DFT results

At the AM05 level, BaSr2CaSe4 [P2/m] (-3% uniaxial strain along [100]) shows an energy relative to the unstrained cell of 5.144 meV/atom and a uniaxial stress, positive in tension of -1.721 GPa.
According to PET-MAD-S 1.6 (machine-learned potential), the lithium tin sulfide Li2SnS3 [Imm2] has an energy of formation of -1.07 eV per atom.
At the SevenNet-0 (machine-learned potential) level, Al2GaNiRh2Ti3 [Amm2] shows a lowest optical phonon at the zone centre (negative if imaginary) of 77.46 cm⁻¹.
According to HSE06, Na4H2O2BrCl [Pm] (-3% [010] uniaxial strain) has a calculated band gap of 4.68 eV.
At the PBEsol level, the copper indium scandium oxide Cu2InScO4 [P2/m] shows an energy of formation of -1.76 eV per atom.
According to HSE06, Cu2MnSiS4 [Pmn21] has a lattice constant a of 7.552 Å, a lattice constant b of 6.454 Å, a lattice constant c of 6.199 Å, a density of 3.719 g/cm³ and a mean distance to the nearest neighbour of 2.218 Å. Measurements on it find a = 7.543, b = 6.446, c = 6.193 Å (single crystal, 293 K, single-crystal X-ray diffraction, on the paper's own axes) and a density of 3.74 g/cm³ (orthorhombic, calculated from X-ray cell).
According to HSE06, the magnesium cadmium mercury telluride MgCdHg2Te4 [P-42m] has a density of 6.228 g/cm³, a mean distance to the nearest neighbour of 2.817 Å, a lattice constant a of 6.547 Å, a lattice constant c of 6.520 Å, a mean distance from Cd to its 4 nearest neighbours of 2.838 Å and a mean distance from Hg to its 4 nearest neighbours of 2.842 Å.
At the GW (G0W0@r2SCAN) level, CaCsCO3F [P-6m2] shows a calculated smallest direct gap of 6.961 eV.
At the SCAN level, the Cd-Cu-Zn compound CdCuZn2 [P4/mmm] (same cell size and shape as AgCuZn2) (remark: doubtful) shows a mean Fermi velocity of 14.98 10⁵ m/s.
According to HSE06, AlInLi2SeS3 [P1] ((001) plane strained biaxially by -0.8%) has a lattice constant a of 5.635 Å, a lattice constant b of 5.692 Å, a lattice constant c of 6.749 Å, a density of 3.132 g/cm³, a mean distance to the nearest neighbour of 2.345 Å and a shortest distance from Li to its first shell of neighbours of 2.419 Å.
According to LAK, the Ca-Ag-Ga compound Ca3Ag2Ga [Cmmm] has a density of states within about 0.2 eV of the Fermi level of 0.496 states/eV per atom.
According to r²SCAN, ZnMg3NaPAs2 [Pmm2] has a mean electron mass of 0.40 electron masses.
According to HSE06, infinite-layer CuCaO2 (+1% [100] uniaxial strain) has a calculated band gap of 0.00 eV. Experiment gives unstrained CuCaO2 (P4/mmm) a band gap of 1.5 eV.
At the r²SCAN level, PtLaSbO6 [P312] ((0001) plane strained biaxially by +1.6%) shows a lowest optical phonon at the zone centre (negative if imaginary) of 116.4 cm⁻¹, a mean electronic relative permittivity of 4.607, a long-wavelength refractive index (mean over directions) of 2.146 and a birefringence (extraordinary less ordinary index) of -0.253.
According to DD-r2SCANH, YSi2TaO8 [I-4m2] has a calculated smallest direct gap of 6.380 eV.
At the BEEF-vdW level, SrCO3 (strontium carbonate) [R3m] (-0.75% [0001] uniaxial strain) shows an energy relative to the unstrained cell of 0.201 meV/atom and a uniaxial stress, positive in tension of -0.314 GPa.
According to LDA, the strontium silver nitride Sr6AgN [C2/m] has an energy of formation of -0.38 eV per atom.
According to SevenNet-l3i5 (machine-learned potential), LiAgGa2S4 [I-42m] (-1.2% biaxial strain in the (001) plane) has a lowest optical phonon at the zone centre (negative if imaginary) of 61.36 cm⁻¹.
At the PBEsol level, TiAuB [P-3m1] shows a volume of 12.7 Å³ per atom.
According to r²SCAN, the lanthanum mercury silicide LaHgSi [I41md] has an energy of formation of -0.61 eV per atom.
According to PET-OMat-S (machine-learned potential), the Pd-Cu-Zn-Al compound PdCuZnAl [F-43m] has a volume of 13.9 Å³ per atom.
At the HISS+SOC level, the hafnium zinc aluminum carbide Hf4ZnAlC2 [P-6m2] shows a density of states within about 0.2 eV of the Fermi level of 0.325 states/eV per atom.
At the PBEsol level, the potassium rubidium silver antimonide K3RbAg2Sb2 [Pm] (remark: doubtful) shows a mean electronic relative permittivity of 7.422 and a long-wavelength refractive index (mean over directions) of 2.724.
At the r2SCAN+D3(BJ)-ATM level, Sn3Si5GeC3 [Cm] ((001) plane strained biaxially by -1.5%) shows an energy relative to the unstrained cell of 6.731 meV/atom and a mean in-plane stress, positive in tension of -4.078 GPa.